Task: estimate the DFT-HSE06 result for Zn substituting for Ga in Nb3GaC2 [P63/mmc] (1 in 8) (remark: doubtful: the cell isn't fully relaxed).
Answer: ΔE_sub 0.66 eV

Q: What does HISS give for the (110) surface of inverse Heusler Mn2CoGa [F-43m] (6.0 Å film)?
A: The theoretical Eg is 0.00 eV.
In experiments on bulk Mn2CoGa (F-43m), the band gap is 0 eV (metallic, no gap).

Q: What does DFT-PBEsol give for a neutral tantalum monovacancy (VTa) in Ta₂Nb₂Mn [I4/mmm] (25-atom supercell)?
A: The DOS near EF (about ±0.4 eV) is 1.045 states/eV per atom.

Task: estimate the r2SCAN+rVV10 result for a neutral selenium antisite on the tungsten site (SeW) (next to 2 S and 4 Se) in W₂Mo₃S₄Se₆ [Cm] (30-atom supercell, referenced to the pure elements) (remark: doubtful: it includes the strain energy of another functional's geometry).
Answer: defect formation energy 5.31 eV

Q: What does r2SCAN+rVV10 give for V substituting for Zn (site 1 of 3) in Cd3HgZn3Te7 [R3m] (1 in 9)?
A: The total spin magnetic moment of the cell is 3 μ_B and the largest atomic spin magnetic moment is 2.663 μ_B.

Task: estimate the DFT-r2SCAN result for BaFe2Al9 [P6/mmm].
Answer: unit-cell parameter a 7.939 Å and c lattice constant 3.950 Å
As measured, it has a = 8.04 Å.

Q: What does OFR2 give for cobalt on a lattice site (CoFe) in fcc Fe (3.7% Co substitution)?
A: The DOS near EF (about ±0.4 eV) is 1.090 states/eV per atom, the spin polarisation near the Fermi level is -60.58 %, the total spin magnetic moment of the cell is 69.94 μ_B and the largest atomic spin magnetic moment is 2.640 μ_B.

Task: estimate the rMS-RPBEl result for a neutral platinum monovacancy (VPt) (4-fold site) in Ba₂Pt₃PdGe₄ [P4̄m2] (30-atom supercell, referenced to the pure elements) (remark: doubtful: it includes the strain energy of another functional's geometry).
Answer: defect formation energy 1.52 eV

Task: estimate the DFT-r2SCAN result for the (101) surface of CaCo2Sn2 [I4/mmm] (11.7 Å film).
Answer: mean nearest-neighbour distance 2.540 Å, film thickness (nucleus to nucleus) 11.27 Å and shortest interatomic distance d_min 2.389 Å

Task: estimate the DFT-PBEsol result for the (100) surface of NaLi₂AgI₄ [I4̄2m] (16.5 Å slab).
Answer: E_vac − E_VBM 5.99 eV

Task: estimate the DFT-r2SCAN result for a selenium-for-antimony substitution (SeSb) (site 2 of 2) in Ga₅As₂Sb₃ [I4̄m2] (1 out of 9).
Answer: unit-cell parameter a 4.205 Å, c lattice constant 29.74 Å, average distance from the dopant site to its 4 nearest neighbors 2.587 Å and change in cell volume per atom -0.095 %

Task: estimate the DFT-r2SCAN result for a slab model of the (001) surface of YFe₄Sn₆ (approximately 9 Å thick, indexed in the ordered unit cell, with Pb on the outermost Sn sites).
Answer: net magnetic moment μ 0.84 Bohr magnetons per atom

Q: What does DFT-r2SCAN give for the (001) surface of In₂Se [Cmcm] (15.0 Å slab)?
A: The mean nearest-neighbour distance is 2.876 Å, the film thickness (nucleus to nucleus) is 12.69 Å and the shortest interatomic distance d_min is 2.820 Å.

Task: estimate the DFT-HSE06 result for an iridium-for-niobium substitution (IrNb) in a sheet of PdNb₂Te₆ (1 out of 6) (remark: doubtful: it includes the strain energy of another functional's geometry).
Answer: ΔE_sub 1.58 eV

Q: What does DFT-PBEsol give for the (112̄0) surface of Y₄PtZn₂Al [R3̄m] (5.0 Å slab)?
A: The vacuum work function is 3.23 eV.

Q: What does DFT-HSE06 give for the neutral lithium interstitial (Liᵢ) in Tl₂SnO₃ [Pnma] (48-atom supercell)?
A: The theoretical widest gap in the density of states around EF is 1.631 eV and the theoretical occupied-unoccupied gap is 0.000 eV.

Task: estimate the DFT-r2SCAN result for a neutral ruthenium monovacancy (VRu) in RuGaF₆ [R3̄] (32-atom supercell).
Answer: average outward relaxation of the first-neighbor shell around the defect 0.251 Å and largest host-atom relaxation distance 0.252 Å

Q: What does DFT-PBEsol give for the (110) surface of Zr₅VRu₄ [P4/mmm] (4.6 Å slab) (remark: not the ground state; doubtful)?
A: The mean nearest-neighbour distance is 2.607 Å, the film thickness (nucleus to nucleus) is 2.365 Å and the shortest interatomic distance d_min is 2.588 Å.

Task: estimate the DFT-PBEsol result for Hf₃ZrO [Pm3̄m].
Answer: DOS near EF (about ±0.4 eV) 0.751 states/eV per atom, Voigt–Reuss–Hill shear modulus 79.13 GPa, polycrystalline Young's modulus (Hill) 201.1 GPa, elastic modulus C11 226.6 GPa, elastic modulus C12 105.9 GPa and elastic modulus C44 94.88 GPa

Q: What does MACE-MPA-0 (machine-learned potential) give for a neutral rhenium antisite on the selenium site (next to 3 Mo) in Mo3ReS4Se4 [Imm2] (24-site supercell, all Δμ = 0 relative to the elemental phases) (remark: doubtful: it includes the strain energy of another functional's geometry)?
A: The defect formation energy is 4.62 eV.

Task: estimate the PBEsol+DMFT result for a lead-for-antimony substitution (PbSb) in Mn₂Pd₄SnSb [R3̄m] (1 out of 4).
Answer: max. long-lived d moment (PM state) 3.980 μ_B and max. instantaneous d moment 4.055 μ_B

Task: estimate the DFT-r2SCAN result for Ca₄H₃F₅ [P4̄3m].
Answer: mh* (harmonic average over directions) 2.185 m_e, median ħω of optical transitions 10.48 eV and ΔE_mix vs. Fm3̄m CaF₂ and Fm3̄m CaH₂ 6.975 meV/atom

Task: estimate the DFT-PBEsol result for a neutral tellurium monovacancy (VTe) (5-fold site) in CeTe₂ [P4/nmm] (24-atom supercell).
Answer: DOS near EF (about ±0.4 eV) 2.953 states/eV per atom, spin polarisation near the Fermi level 77.04 %, total spin magnetic moment of the cell 8.889 μ_B and largest atomic spin magnetic moment 0.983 μ_B

Task: estimate the r2SCAN+D3(BJ) result for Rb2TcBr2I4 [C2/m].
Answer: E_f -1.13 eV atom⁻¹

Q: What does DFT-r2SCAN give for Cu₃AgGe₄P₄S₄ [R3m]?
A: The density ρ is 4.494 g/cm³, the mean nearest-neighbour distance is 2.234 Å, the unit-cell parameter a is 7.573 Å, the c lattice constant is 18.77 Å, the avg. distance from Cu to its 4 NNs is 2.280 Å and the avg. distance from Ag to its 4 NNs is 2.425 Å.

Task: estimate the r2SCAN+D3(BJ) result for ZrSnS₄ [Pmc2₁].
Answer: average electron effective mass 0.53 m_e

Task: estimate the DFT-HSE06 result for Tl₃In₃Ga₂C₆ [Pm].
Answer: theoretical Eg 0.00 eV

Task: estimate the DFT-r2SCAN result for a germanium-for-nickel substitution (GeNi) in Zr₃NiO [Cmcm] (1 out of 6).
Answer: ΔE_sub -0.55 eV

Q: What does DFT-r2SCAN give for a neutral yttrium monovacancy (VY) in YRh₂Zn₃ [P6/mmm] (36-atom supercell)?
A: The DOS near EF (about ±0.4 eV) is 0.542 states/eV per atom.

Q: What does DFT-HSE06 give for the (101̄0) surface of SnAs [P6₃/mmc] (3.4 Å slab) (remark: doubtful)?
A: The vacuum work function is 4.66 eV.

Q: What does DFT-PBEsol give for a slab model of the (111) surface of Ti₆Al₂C (approximately 14 Å thick, indexed in the ordered unit cell, with In on the outermost Al sites)?
A: The largest atomic spin magnetic moment is 0.294 μ_B.

Task: estimate the SCAN+rVV10 result for the (111) surface of Rh₃Sn [Pm3̄m] (4.5 Å slab).
Answer: DOS near EF (about ±0.2 eV) 1.005 states/eV per atom